Computed values

crystal; space group; case; method; remark; result; measured
ordered Hf0.5Zr0.5O2; P-4m2, no. 115; -; MACE-MPA-0+D3(BJ) (machine-learned potential); -; cell volume per atom 11.3 Å3/atom; -
ScSn2TaO6; Pmm2, no. 25; -; DFT-PBE; doubtful; directional harmonic mean hole mass ⟨1/m_h*⟩⁻¹ 0.516 mₑ; -
ordered Ta0.4Nb0.6N; P-6m2, no. 187; -2.25% isotropic strain within the (0001) plane; PET-OMat-S (machine-learned potential); -; cell volume per atom 10.7 Å3/atom; -
BiSb3Te6; R3m, no. 160; -1.2% uniaxial strain parallel to [1-100]; PET-MAD-S 1.6+D3(BJ) (machine-learned potential); -; "E_strain 0.673 meV atom⁻¹; stress along the uniaxial loading direction (positive for tension) -0.553 GPa"; -
ordered Sn0.5Ge0.5Se0.25Te0.75; Cm, no. 8; -1% uniaxial strain parallel to [001]; DFT-PBE; -; cell volume per atom 29.4 Å3/atom; -
delafossite InCuO2; R-3m; at 1.5 GPa; DFT (LDA); doubtful; directional harmonic mean hole mass ⟨1/m_h*⟩⁻¹ 3.158 mₑ; -
Ba2Co5Si4; Cmce, no. 64; -; DFT-PBE; -; heat of formation -0.37 eV atom⁻¹; -
ordered K0.75Na0.25Hg2; P3m1, no. 156; -; DFT-PBE; -; cell volume per atom 31.3 Å3/atom; -
CoCuAl2; P4/mmm, no. 123; -; AM05; -; net magnetization 0.05 μB per atom; -
Mg2Cd4Se3Te3; P3m1, no. 156; -; DFT-PBEsol; -; m_e* 0.09 mₑ; -
ordered In1.5Ga1.5N2As; P3m1, no. 156; -; PET-OMAD-S (machine-learned potential); -; "Hill-averaged shear modulus G_H 42.05 GPa; polycrystalline Young's modulus (Hill) 111.2 GPa; single-crystal elastic constant C11 155.2 GPa; single-crystal elastic constant C12 82.82 GPa; single-crystal elastic constant C13 67.50 GPa; single-crystal elastic constant C33 191.5 GPa"; -
LiMg2; P63/mmc; -; DFT-PBEsol; -; compression modulus 29 GPa; -
ordered Cd0.8Hg0.2Se0.4Te0.6; Imm2, no. 44; +0.5% isotropic strain within the (100) plane; DFT-PBEsol; -; "E_strain 0.253 meV atom⁻¹; average in-plane stress (tensile positive) 0.346 GPa"; -
vacancy-ordered double perovskite potassium hexachlorostannate; Fm-3m, no. 225; -; SCAN; doubtful: it includes the strain energy of another functional's geometry; heat of formation -1.70 eV atom⁻¹; formation enthalpy = -1518 kJ/mol (single crystal, 298 K)
AsCl5; P21/c; -; optB88-vdW; -; m_e* 1.23 mₑ; -
Ca2TiSiO6; P4/mmm; -; DFT-PBE; -; calculated minimum direct band gap 2.479 eV; -
cubic CaZrO3; Pm-3m; at 1.5 GPa; DFT-PBEsol; -; cell volume per atom 13.6 Å3/atom; CaZrO3 (Pm-3m) at ambient pressure: volume = 12.99 Å³/atom (diffraction)
CdZnSSe; P3m1; -; DFT-PBEsol; -; "mass density 5.083 g/cm3; average distance from each atom to its closest neighbor 2.402 Å; a-axis lattice constant 4.048 Å; cell parameter along the c axis 6.650 Å; average nearest-neighbor distance at the 4-coordinate Cd site 2.538 Å"; -
ordered Hf0.25Zr0.75S2; I-42m, no. 121; -; DFT-PBEsol; -; "mass density 4.891 g/cm3; average distance from each atom to its closest neighbor 2.505 Å; a-axis lattice constant 6.170 Å; cell parameter along the c axis 12.64 Å; average nearest-neighbor distance at the 2-coordinate S site 2.534 Å"; -
ordered W0.75Mo0.25O3; P4/mmm, no. 123; -1% isotropic strain within the (110) plane; HSE06@PBE; -; calculated band-gap energy 1.84 eV; -
zirconium silicate (ZrSiO4); P321, no. 150; -; DFT-PBE; -; m_e* 0.72 mₑ; -
VNbS4; P-6m2, no. 187; -1.2% isotropic strain within the (0001) plane; vdW-DF-cx; -; "DOS within ~0.2 eV of E_F 0.632 states/eV per atom; spin polarisation in the vicinity of the Fermi level -15.22 %; maximum local spin moment 0.952 Bohr magnetons"; -
InGa5Te6; -; ultrathin sheet, +1.2% in-plane biaxial strain; DFT (LDA); -; directional harmonic mean hole mass ⟨1/m_h*⟩⁻¹ 0.407 mₑ; -
ordered Sc0.5Al0.5N; P4/mmm, no. 123; -; GW (G0W0@PBE); -; calculated band-gap energy 1.64 eV; -